When GaNa5Ge2 (space group P21/m) is calculated with DFT-PBEsol, the enthalpy of formation is -0.12 eV per atom.
When Sn3Au2LiSr3 (space group R32) is calculated with DFT-r2SCAN, the enthalpy of formation is -0.72 eV per atom.
We ran DFT (LDA) on PdPtSi2 (space group Pmc21) (remark: doubtful: it includes the strain energy of another functional's geometry) and found that its enthalpy of formation is -0.65 eV per atom.
We ran MACE-MPA-0 (machine-learned potential) on Ti2HfTe6 (space group P-31c) (remark: doubtful: it includes the strain energy of another functional's geometry) and found that its enthalpy of formation is -0.77 eV per atom.
When Cd2Si2SbPAs2 (space group C2) is calculated with PET-OMat-S+D3(BJ) (machine-learned potential), the enthalpy of formation is -0.03 eV per atom.
We ran vdW-DF-cx on CoNbSi (space group P4/nmm) (remark: doubtful: it includes the strain energy of another functional's geometry) and found that its enthalpy of formation is -0.73 eV per atom.
We ran AM05 on SnCdAsSb (space group I212121) and found that its enthalpy of formation is -0.01 eV per atom.
When In2Lu6S11O (space group P1) is calculated with DFT-PBEsol, the enthalpy of formation is -1.73 eV per atom.
When Ga4Ti2Ca (space group I4/mmm) is calculated with SCAN+rVV10, the enthalpy of formation is -0.54 eV per atom.
When cubic Mg2Ge is calculated with PET-MAD-S 1.6+D3(BJ) (machine-learned potential), the enthalpy of formation is -0.36 eV per atom. As measured, it has a formation enthalpy of -115 kJ/mol (CaF2 type (C1), 298 K).
When LiAuC2 (space group P-6m2) is calculated with r²SCAN+rVV10+SOC (remark: doubtful: it includes the strain energy of another functional's geometry), the enthalpy of formation is 0.20 eV per atom.
We ran DFT-PBEsol on Fe5Pt4Ni (space group Pmmm) and found that its enthalpy of formation is -0.16 eV per atom.
We ran DFT-HSE06 on Ga2InCdAu7 (space group C2) and found that its enthalpy of formation is -0.15 eV per atom.
We ran DFT-HSE06 on HfAu4Ga (space group Cmmm) (remark: doubtful: it includes the strain energy of another functional's geometry) and found that its enthalpy of formation is -0.39 eV per atom.
When MgCa4 (space group P-421c) is calculated with SevenNet-l3i5 (machine-learned potential), the enthalpy of formation is 0.03 eV per atom.
We ran DFT-HSE06 on PtRhW (space group Imm2) (remark: doubtful: it includes the strain energy of another functional's geometry) and found that its enthalpy of formation is -0.37 eV per atom.
When CaGeO3 perovskite (space group Pnma) is calculated with vdW-DF (remark: doubtful: it includes the strain energy of another functional's geometry), the enthalpy of formation is -2.23 eV per atom. When CaGeO3 (P-1) is measured, the formation enthalpy is -2.66 eV/atom (298 K, thermochemical tables).
We ran SevenNet-0 (machine-learned potential) on RbGdTe4 (space group P4/nbm) and found that its enthalpy of formation is -1.00 eV per atom.
When ordered VSe0.5S0.5 (space group Pmc21) is calculated with PET-OMat-S (machine-learned potential), the enthalpy of formation is -0.69 eV per atom.
When a 2D sheet of HfSeTe (space group Cm) (1L) is calculated with vdW-DF-cx (remark: doubtful: it includes the strain energy of another functional's geometry), the enthalpy of formation is -1.02 eV per atom.
We ran DFT-r2SCAN on Sn2PtSe6 (space group C2/m) (remark: doubtful: it includes the strain energy of another functional's geometry) and found that its enthalpy of formation is -0.45 eV per atom.
We ran PET-OMat-S (machine-learned potential) on HgAg2SI2 (space group Cmc21) and found that its enthalpy of formation is -0.31 eV per atom.
We ran DFT (LDA) on In3Ir2TiZr2 (space group Amm2) (remark: doubtful: it includes the strain energy of another functional's geometry) and found that its enthalpy of formation is -0.60 eV per atom.
We ran DFT-PBEsol on Ga7As5Sb2 (space group R3m) and found that its enthalpy of formation is -0.23 eV per atom.